Simulation summary

We ran PBEsol on a rhombohedral intermetallic MgCo₄Ga₃(112̄0) slab [R3̄m, no. 166] (6.1 Å slab) and found that its surface energy is 1.94 J/m².

When a monoclinic LaPbO₂Cl(001) slab [P2₁/m, no. 11] (15.8 Å slab) is calculated with PBEsol, the surface energy is 0.39 J/m².

When niobium incorporated on the molybdenum sublattice (Nb_Mo) (14-fold site) in tetragonal intermetallic Mo₃Cr [P4/mmm, no. 123] (1 out of 24) is calculated with PET-OMat-S (machine-learned potential), the substitution energy is -0.24 eV.

When rhombohedral sodium fluoride (NaF₃) [R3̄m, no. 166] is calculated with PBEsol, the volume is 15.5 Å³ per atom.

When a tetragonal SrAg₂SbAs(100) slab [P4/nmm, no. 129] (4.6 Å slab) is calculated with HSE06 (remark: doubtful), the density of states within about 0.2 eV of the Fermi level is 0.357 states/eV per atom.

We ran optPBE-vdW on tin incorporated on the platinum sublattice (Sn_Pt) in cubic intermetallic VPt₃ [Pm3̄m, no. 221] (1 out of 24) and found that its density of states within about 0.4 eV of the Fermi level is 1.004 states/eV per atom, its spin polarisation near the Fermi level is 72.83 %, its net spin moment of the cell is 12.85 μB and its largest spin moment on one atom is 1.645 μB.

We ran PET-OMAD-S (machine-learned potential) on hafnium incorporated on the zirconium sublattice (Hf_Zr) in tetragonal intermetallic ZrAgIn₂ [P4/mmm, no. 123] (1 out of 8) and found that its substitution energy is 0.50 eV.

We ran PBEsol on a monoclinic intermetallic Co₃Ni₈(100) slab [C2/m, no. 12] (3.8 Å slab) and found that its mean distance to the nearest neighbour is 2.352 Å, its distance between the film's outermost nuclei is 3.120 Å and its shortest distance between two atoms is 2.349 Å.

We ran PET-OMAD-S (machine-learned potential) on tetragonal intermetallic Hf₃Ru₂Pd [P4/mmm, no. 123] and found that its elastic constant C44 is 67.56 GPa, its Poisson's ratio (Hill average) is 0.333, its longitudinal speed of sound in a polycrystal is 4.387 km/s, its transverse speed of sound in a polycrystal is 2.196 km/s and its elastic Debye temperature is 285.4 K.

When a neutral In vacancy (next to 4 As) in In8PAs6Sb [Fmm2] (32-atom cell) is calculated with r2SCAN, the mean outward shift of the defect site's first shell of neighbours is -0.283 Å and the largest shift of a host atom is 0.287 Å.

When a hexagonal intermetallic VCu₂(101̄0) slab [P6/mmm, no. 191] (7.2 Å slab) is calculated with r²SCAN+rVV10, the density of states within about 0.2 eV of the Fermi level is 0.926 states/eV per atom.

When indium incorporated on the molybdenum sublattice (In_Mo) (site 1 of 2) in gamma'-molybdenum monocarbide (1 out of 16) is calculated with r2SCAN, the lattice constant a is 2.938 Å, the lattice constant c is 11.38 Å, the mean distance from the doped site to its 6 nearest neighbours is 2.361 Å and the change in volume per atom is 1.734 %.

We ran HSE06 on a neutral V vacancy (8-fold site) in Ta3V7Ge6 [P-62m] (32-atom cell) and found that its density of states within about 0.4 eV of the Fermi level is 0.417 states/eV per atom.

When orthorhombic In₂Al₂PSb₂As [Cmm2, no. 35] is calculated with GW (G0W0 from r²SCAN), the computed band gap is 1.00 eV.

We ran PBEsol+DMFT on orthorhombic barium molybdenum fluoride (BaMo₂F₈) [Immm, no. 71] (remark: not the ground state) and found that its largest lasting moment of a d shell in the paramagnet is 2.877 μB and its largest instantaneous moment of a d shell is 2.969 μB.

We ran HSE06 on a neutral hydrogen interstitial defect (Hᵢ) in PbCl2-type calcium difluoride (24-atom simulation cell) and found that its computed widest gap near the Fermi level is 4.378 eV, its computed gap between filled and empty levels is 4.378 eV and its net spin moment of the cell is 1 μB. As measured, undoped CaF2 (Fm-3m) has a band gap of 12.0 eV.

We ran MACE-MPA-0 (machine-learned potential) on sulfur incorporated on the oxygen sublattice (S_O) in modified-fluorite ruthenia (1 out of 32) and found that its substitution energy is 2.14 eV.

When monoclinic intermetallic Fe₅Pd₇ [C2/m, no. 12] is calculated with PBEsol+DMFT, the largest lasting moment of a d shell in the paramagnet is 2.920 μB and the largest instantaneous moment of a d shell is 3.024 μB.

When a hexagonal intermetallic LaPd₂Ga(101̄0) slab [P6₃/mmc, no. 194] (11.4 Å slab) is calculated with OFR2, the work function is 3.34 eV.

We ran Stillinger-Weber (force field) on monoclinic Cd₂Hg₃Se₂Te₃ [Cm, no. 8] and found that its volume is 31.4 Å³ per atom.

When a neutral barium vacancy defect (Vac_Ba) (next to 4 H) in tetragonal Ba₈Sb₄OH₂ [I4/mmm, no. 139] (30-atom simulation cell) is calculated with TPSSh (remark: doubtful: the moment doesn't fit the electron count, so bands are partly filled on this k-mesh), the computed widest gap near the Fermi level is 0.713 eV, the computed gap between filled and empty levels is 0.000 eV, the net spin moment of the cell is 0.995 μB and the largest spin moment on one atom is 0.076 μB.

We ran r²SCAN-L on hexagonal intermetallic CaMg₆Y [P6̄m2, no. 187] and found that its density of states within about 0.4 eV of the Fermi level is 0.685 states/eV per atom.

We ran LDA on cubic zirconium ruthenium carbide (ZrRu₃C) [Pm3̄m, no. 221] and found that its density of states within about 0.4 eV of the Fermi level is 0.346 states/eV per atom.

When neutral antisite rhodium on the cobalt sublattice (Rh_Co) (next to 8 Co and 4 Ni) in tetragonal intermetallic RhCo₂Ni [P4mm, no. 99] (32-atom simulation cell) is calculated with r2SCAN, the mean outward shift of the defect site's first shell of neighbours is 0.041 Å and the largest shift of a host atom is 0.055 Å.

We ran r2SCAN on Pt3Al4 [C2/m] and found that its density of states within about 0.4 eV of the Fermi level is 0.286 states/eV per atom.

We ran PBEsol on tetragonal cesium copper fluoride (CsCuF₃) [I4/mcm, no. 140] and found that its bulk modulus is 33 GPa.

When zirconium incorporated on the calcium sublattice (Zr_Ca) in tetragonal intermetallic CaLa₅ [P4/mmm, no. 123] (1 out of 4) is calculated with HSE06, the substitution energy is 1.09 eV.

When the (112̄0) face of hexagonal cesium trichlorovanadate(II) [P6₃/mmc, no. 194] (14.4 Å slab) is calculated with r²SCAN+rVV10 (remark: not the ground state), the ionization energy is 3.56 eV.

When a neutral Sr interstitial in Ba3SrPt3 [R-3] (28-atom cell, from the pure elements) is calculated with PET-MAD-S 1.6 (machine-learned potential), the formation energy is -0.84 eV.

When trigonal intermetallic Fe₂Co₃Ga [P3̄m1, no. 164] is calculated with PBEsol (remark: without LO-TO splitting), the highest zone-center phonon is 284 cm⁻¹.

We ran r2SCAN on tetragonal indium gallium aluminum arsenide (In₂GaAlAs₄) [P4̄m2, no. 115] and found that its lattice constant a is 4.158 Å and its lattice constant c is 11.80 Å.

When the (110) surface of Y4RuPt3 [P4/mmm] (12.1 Å film) is calculated with r2SCAN, the work function is 3.40 eV.